{"compound": "monoclinic Sn3In5Au4", "space_group": "Cm", "system": "In-site Cd (site 3 of 5), 1 in 15", "method": "r2SCAN", "unit cell dimension a [Å]": 8.089, "lattice constant b [Å]": 4.686, "c-axis lattice parameter [Å]": 15.54, "average of the 4 shortest interatomic distances from the doping site [Å]": 2.886, "ΔV_atom/V_atom [%]": -0.335}
{"compound": "TiAl3-type InPd3", "system": "Pd-site Er (site 1 of 2), 1 in 24", "method": "PBEsol", "unit cell dimension a [Å]": 4.110, "c-axis lattice parameter [Å]": 7.552, "average of the 12 shortest interatomic distances from the doping site [Å]": 2.877, "ΔV_atom/V_atom [%]": 1.885}
{"compound": "rhombohedral Cu7Ag3", "space_group": "R-3m", "system": "Cu-site Mn (site 1 of 4), 4.76% Mn", "method": "r2SCAN", "unit cell dimension a [Å]": 2.696, "c-axis lattice parameter [Å]": 64.34, "average of the 12 shortest interatomic distances from the doping site [Å]": 2.634, "ΔV_atom/V_atom [%]": 0.826}
{"compound": "BaPd2SnSb", "space_group": "P4/nmm", "method": "r2SCAN", "unit cell dimension a [Å]": 4.712, "c-axis lattice parameter [Å]": 10.96}
{"compound": "ScAg5", "space_group": "P4/mmm", "system": "Cu substituting for Ag (next to 10 Ag), 1 in 20", "method": "r2SCAN", "unit cell dimension a [Å]": 3.436, "c-axis lattice parameter [Å]": 9.091, "average of the 10 shortest interatomic distances from the doping site [Å]": 2.805, "ΔV_atom/V_atom [%]": -1.267}
{"compound": "tetragonal ordered K0.5Na0.5AlSi", "space_group": "P4mm", "system": "Al-site Sn, 1 in 16", "method": "r2SCAN", "remark": "doubtful: the k-mesh, or the interpolation on it, may be too coarse", "unit cell dimension a [Å]": 4.195, "c-axis lattice parameter [Å]": 8.038, "ΔV_atom/V_atom [%]": 1.045}
{"compound": "NaLiMnBr4", "space_group": "I-4", "method": "r2SCAN", "remark": "doubtful: two programs disagree under PBEsol", "unit cell dimension a [Å]": 6.543, "c-axis lattice parameter [Å]": 10.57}
{"compound": "Ru5CuAl6", "space_group": "C2/m", "system": "Si substituting for Al (next to 6 Al, 2 Cu and 6 Ru), 1 in 12", "method": "r2SCAN", "unit cell dimension a [Å]": 7.340, "lattice constant b [Å]": 12.46, "c-axis lattice parameter [Å]": 4.189, "average of the 14 shortest interatomic distances from the doping site [Å]": 2.732, "ΔV_atom/V_atom [%]": -0.640}
{"compound": "orthorhombic SrN6", "space_group": "Fddd", "method": "HSE06", "unit cell dimension a [Å]": 6.113, "lattice constant b [Å]": 11.59, "c-axis lattice parameter [Å]": 12.04, "experiment": "a = 6.12, b = 11.546, c = 11.826 Å (single crystal, single-crystal X-ray diffraction, on the paper's own axes)"}
{"compound": "corundum-type titanium(III) oxide", "space_group": "R-3c", "system": "Ti-site Ge, 1 in 16", "method": "r2SCAN", "unit cell dimension a [Å]": 5.120, "c-axis lattice parameter [Å]": 13.80, "average of the 6 shortest interatomic distances from the doping site [Å]": 2.197, "ΔV_atom/V_atom [%]": 1.257}
{"compound": "tetragonal Bi3O4Br", "space_group": "P4/mmm", "method": "r2SCAN", "unit cell dimension a [Å]": 3.949, "c-axis lattice parameter [Å]": 9.349}
{"compound": "Cu2Ag2TeO6", "system": "slab model of the (010) surface, about 9 Å thick (on the ordered crystal's own axes)", "method": "PBEsol", "remark": "not the ground state", "unit cell dimension a [Å]": 5.585, "lattice constant b [Å]": 6.167, "⟨dNN⟩ [Å]": 2.004, "separation of the outermost nuclei along the surface normal [Å]": 6.947}
{"compound": "tetragonal BiSn2Pd9", "space_group": "P4/mmm", "system": "Sn-site Cd, 12.5% Cd", "method": "r2SCAN", "unit cell dimension a [Å]": 4.035, "c-axis lattice parameter [Å]": 12.08, "average of the 12 shortest interatomic distances from the doping site [Å]": 2.849, "ΔV_atom/V_atom [%]": -0.184}
{"compound": "wurtzite-derived WZn3N4", "system": "Zn-site Bi (site 2 of 2), 1 in 12", "method": "HSE06", "unit cell dimension a [Å]": 6.577, "lattice constant b [Å]": 5.767, "c-axis lattice parameter [Å]": 5.390, "average of the 4 shortest interatomic distances from the doping site [Å]": 2.391, "ΔV_atom/V_atom [%]": 3.932}
{"compound": "rhombohedral SnCdPb2Se4", "space_group": "R-3m", "method": "HSE06", "unit cell dimension a [Å]": 4.257, "c-axis lattice parameter [Å]": 41.56}
{"compound": "monoclinic PtCs2P2", "space_group": "C2/c", "system": "P-site Se, 1 in 12", "method": "PBEsol", "unit cell dimension a [Å]": 6.825, "lattice constant b [Å]": 14.76, "c-axis lattice parameter [Å]": 6.151, "average of the 3 shortest interatomic distances from the doping site [Å]": 2.736, "ΔV_atom/V_atom [%]": 0.588}
{"compound": "BaSr2AlO4F", "space_group": "I4/mcm", "system": "Cd substituting for Sr, 1 in 8", "method": "HSE06", "unit cell dimension a [Å]": 6.876, "c-axis lattice parameter [Å]": 11.12, "average of the 8 shortest interatomic distances from the doping site [Å]": 2.558, "ΔV_atom/V_atom [%]": -1.416}
{"compound": "monoclinic Cd3PCl3", "space_group": "Pm", "system": "Cd-site Zn (site 2 of 3), 1 in 12", "method": "r2SCAN", "unit cell dimension a [Å]": 6.943, "lattice constant b [Å]": 4.355, "c-axis lattice parameter [Å]": 6.952, "average of the 4 shortest interatomic distances from the doping site [Å]": 2.366, "ΔV_atom/V_atom [%]": -1.077}
{"compound": "rhombohedral Ge3AsO4F3", "space_group": "R3", "method": "r2SCAN+rVV10", "unit cell dimension a [Å]": 11.51, "c-axis lattice parameter [Å]": 4.590, "mass density [g cm⁻³]": 3.913, "⟨dNN⟩ [Å]": 1.800, "As–neighbour distance averaged over the 3 closest atoms [Å]": 1.695}
{"compound": "orthorhombic AlAu", "space_group": "Pnma", "system": "Au-site Fe, 25% Fe", "method": "r2SCAN", "unit cell dimension a [Å]": 6.068, "lattice constant b [Å]": 3.347, "c-axis lattice parameter [Å]": 6.433, "average of the 10 shortest interatomic distances from the doping site [Å]": 2.722, "ΔV_atom/V_atom [%]": -5.319}
{"compound": "orthorhombic CrIn2TeO8", "space_group": "Cmmm", "system": "O-site F (next to 1 Cr), 1 in 16", "method": "r2SCAN", "unit cell dimension a [Å]": 6.640, "lattice constant b [Å]": 6.835, "c-axis lattice parameter [Å]": 6.257, "mean distance between the dopant and the closest atom [Å]": 2.013, "ΔV_atom/V_atom [%]": 0.905}
{"compound": "trigonal ordered WS1.5Se0.5", "space_group": "P3m1", "system": "Se-site Cl, 1 in 4", "method": "r2SCAN+D3(BJ)", "unit cell dimension a [Å]": 3.182, "c-axis lattice parameter [Å]": 12.61, "average of the 3 shortest interatomic distances from the doping site [Å]": 2.518, "ΔV_atom/V_atom [%]": -0.724}
{"compound": "tetragonal BiIn2Pt9", "space_group": "P4/mmm", "system": "Bi-site Sn, 1 in 4", "method": "r2SCAN", "unit cell dimension a [Å]": 4.039, "c-axis lattice parameter [Å]": 12.15, "average of the 12 shortest interatomic distances from the doping site [Å]": 2.853, "ΔV_atom/V_atom [%]": -0.633}
{"compound": "trigonal Co7Fe5", "space_group": "P3m1", "system": "Fe-site Ru (site 5 of 5), 20% Ru", "method": "PBEsol", "remark": "doubtful", "unit cell dimension a [Å]": 2.488, "c-axis lattice parameter [Å]": 23.96, "average of the 12 shortest interatomic distances from the doping site [Å]": 2.509, "ΔV_atom/V_atom [%]": 4.127}